Computed values

## InNiAuMn [F-43m], +1.12% shear strain between [110] and [001]
vdW-DF results
magnetization M: 1.00 μB/atom

## Mn2BaP2 [P-3m1]
WC results
magnetization M: 0.72 μB/atom

## Co8Mo3Ti [P-4m2], on the lattice of TiNb3Co8
GGA-PBEsol results
magnetization M: 0.36 μB/atom

## Ni3Fe [Pmmn]
WC results
magnetization M: 1.18 μB/atom
experimental value: Ni3Fe (Pm-3m): saturation moment per atom 1.183 μB (magnetic induction)

## FeMo [Cmmm]
GGA-PBE results
magnetization M: 0.00 μB/atom

## MoMnN2 [P-6m2], at 3 GPa
r²SCAN results
magnetization M: 0.00 μB/atom

## rocksalt cerium monotelluride
GGA-PBEsol results
magnetization M: 0.44 μB/atom

## LiCo6Bi4 [P-6m2]
WC results
magnetization M: 0.38 μB/atom